Simulation summary

rhombohedral NaEuSe2 (space group R-3m, #166)
functional: DFT (r2SCAN)
calculated energy band gap: 0.00 eV

tetragonal lanthanum oxyfluoride
functional: DFT-PBE
E_f: -3.76 eV atom⁻¹
experiment: LaOF (R-3m): formation enthalpy -1211 kJ/mol, or -4.184 eV/atom (powder, 298 K, oxide melt drop solution calorimetry)

tetragonal NaSi2BO6 (space group P-4, #81)
functional: DFT (r2SCAN)
calculated density: 2.56 g/cm3
cohesive energy of the solid: 6.12 eV atom⁻¹

tetragonal Cs5HoTe4 (space group P-4m2, #115)
functional: DFT-PBE
atomic volume: 61.0 Å3/atom

tetragonal HfNbIr3Zn (space group P4/nmm, #129)
functional: DFT (r2SCAN)
bulk elastic modulus: 240 GPa

hexagonal strontium oxide (SrO) (space group P63/mmc, #194)
functional: hybrid DFT (HSE06)
calculated minimum vertical gap between the valence and conduction bands: 4.00 eV
experiment: SrO (NaCl structure, Fm-3m): smallest direct gap 5.79 eV (2 K, at X)

post-perovskite Mn2O3 (space group Cmcm)
functional: r2SCAN+U
bulk elastic modulus: 191 GPa
experiment: Mn2O3 (Ia-3): bulk modulus 169.1 GPa (powder, synchrotron X-ray diffraction in a diamond anvil cell)

LiCu3BrCl3 (space group R3m)
functional: r2SCAN+rVV10
magnetic moment: 0.00 μ_B/atom